HfTi4Se10 (P-3m1) ((0001) in-plane biaxial strain of -1.2%) was studied in PBE+D3(BJ), where its perpendicular strain ε⊥ along the (0001) normal equals 0.550 %.
Within PBE, Cd2Zn6SeS5Te2 (Cmm2) ((001) plane strained biaxially by +2%, remaining dimensions unchanged) is found to have an average nearest-neighbor distance ⟨dNN⟩ of 2.489 Å, a shortest Cd–X distance (X in the first shell) of 2.597 Å and a longest Cd bond length in the first coordination shell of 2.672 Å.
Sn3Ge4Si3 (Cm) (-1% biaxial strain in the (001) plane) was studied in r2SCAN, where its lattice parameter a equals 13.61 Å, its b equals 4.088 Å, its lattice constant c equals 10.13 Å, its ρ equals 4.908 g/cm3, its average nearest-neighbor distance ⟨dNN⟩ equals 2.467 Å and its shortest Sn–X distance (X in the first shell) equals 2.554 Å.
molybdenum phosphide (P63/mmc) was studied in PET-MAD-S 1.6 (machine-learned potential), where its V/N equals 14.4 Å^3/atom. As measured, MoP (P-6m2) has a volume of 14.35 Å³/atom (diffraction).
Li2TaNbO6 (Pmm2) was studied in PBEsol (remark: doubtful), where its harmonic mean of the directional hole effective masses equals 1.530 m0.
Within PBE, a 2D slab of HfTiSe4 (uniaxially strained by +4% along a shortest lattice vector) (remark: doubtful) is found to have a density of states within about 0.2 eV of the Fermi energy of 0.099 states/eV per atom.
SnCuO2 (P4mm) was studied in PBE+D3(BJ), where its bulk modulus B0 equals 38 GPa.
Within r²SCAN+rVV10, iron antimonate (F222) is found to have a largest local magnetic moment (spin contribution) of 4.007 μ_B.
Pt2NI (P-4m2) was studied in MACE-MPA-0 (machine-learned potential), where its elastic stiffness c44 equals 13.33 GPa, its Voigt-Reuss-Hill Poisson ratio ν_VRH equals 0.384, its longitudinal acoustic velocity (polycrystalline average) equals 2.878 km/s, its transverse elastic wave velocity in the polycrystal equals 1.247 km/s and its θD from the mean sound velocity equals 156.4 K.
Within PET-OMat-S (machine-learned potential), 33R-silicon carbide (R3m) is found to have a V/N of 10.5 Å^3/atom. In experiments on SiC (P3m1), the volume is 10.34 Å³/atom (diffraction).
GaAlSb2 (P3m1) was studied in HSE06@PBE, where its calculated minimum direct band gap equals 0.852 eV.
Within WC, ZrCrN2 (P4/mmm) is found to have a density of states within about 0.2 eV of the Fermi energy of 0.367 states/eV per atom, an avg. Fermi velocity vF of 5.513 10⁵ m/s, a spin polarization around the Fermi energy of 25.16 % and a largest local magnetic moment (spin contribution) of 2.688 μ_B.
Within PET-OMat-S (machine-learned potential), Li3NbS4 (P-43m) (+2.25% biaxial strain in the (001) plane, other dimensions held) is found to have a lowest q = 0 optical phonon frequency ν_opt (minus sign if imaginary) of 89.65 1/cm.
Within PBE, RhCo2 (P-6m2) (+1% uniaxial strain along [0001]) is found to have a net magnetic moment μ of 1.38 μ_B/atom.
Within PBE+D3(BJ), zinc-blende mercuric oxide (remark: doubtful) is found to have a V/N of 18.3 Å^3/atom. Experimentally, HgO (Imm2) has a volume of 16.13 Å³/atom (diffraction).
Within r2SCAN, pyrite-type ruthenium diselenide (6 GPa) is found to have a calculated minimum direct band gap of 0.793 eV.